Calculated properties

Crystal & Symmetry & Case & observed & Method & Remark & Result \\
\hline
hcp magnesium & P6$_3$/mmc, hexagonal & - & highest zone-centre phonon = 7.23 THz (hcp, 290 K, Γ3+ mode, from force-constant fit to measured phonon data) & PBE & without LO-TO splitting & maximum zone-center phonon frequency (no LO-TO splitting) 250 1/cm \\
Hf$_3$SnO$_8$ & Amm2, orthorhombic & - & - & PBE & - & electron effective mass m* 0.54 m₀ \\
Sc$_3$InN$_4$ & Cmmm, orthorhombic & -2.4% biaxial strain in the (001) plane & - & PET-OMat-S (machine-learned potential) & - & E$_{strain}$ 18.15 meV/atom; average in-plane normal stress (+ tensile, − compressive) -10.55 GPa \\
MnFeAs & P$\bar{6}$2m, hexagonal & - & - & PBEsol & - & magnetic moment per atom 1.47 μB/atom \\
ZrVCN & P4/mmm, tetragonal & - & - & PBE & doubtful & computed band-gap energy 0.00 eV \\
Hf$_2$Zr$_3$O$_{10}$ & R$\bar{3}$m, rhombohedral & at 10 GPa & - & PBE & - & a 3.561 Å; unit cell dimension c 43.61 Å; density 8.226 g/cm³; average distance from each atom to its closest neighbor 2.173 Å; shortest bond length from Zr to its first coordination sphere 2.183 Å; distance from Zr to its farthest first-shell neighbor 2.195 Å \\
Zr$_2$SiGeO$_8$ & Imm2, orthorhombic & - & - & LAK & - & computed E$_g$^dir 3.124 eV \\
Pt$_3$Ge & Fm$\bar{3}$m, cubic & at 15 GPa & - & PBEsol & - & electronic density of states near the Fermi level (within about 0.2 eV) 0.535 states/eV per atom; average Fermi velocity 6.728 10⁵ m/s; C$_{11}$ 284.0 GPa; C$_{12}$ 311.4 GPa; C$_{44}$ 25.91 GPa \\
RbOs$_2$S$_6$ & Fd$\bar{3}$m, cubic & - & - & PBE & - & E$_{form}$ -0.08 eV per atom \\
MoSi2-type Hf2Cu & I4/mmm & - & volume = 18.64 Å³/atom (diffraction) & PBEsol & - & cell volume per atom 18.0 Å3/atom \\
TiWZn$_6$ & P4/mmm, tetragonal & +3% biaxial strain in the (001) plane, other dimensions held & - & LDA & doubtful & E$_{strain}$ 23.37 meV/atom \\
Ga2SeS & P3m1 & -1% uniaxial strain along [1-100] & - & PBE+D3(BJ) & - & E$_{strain}$ 0.751 meV/atom; uniaxial stress (tension positive) -0.929 GPa \\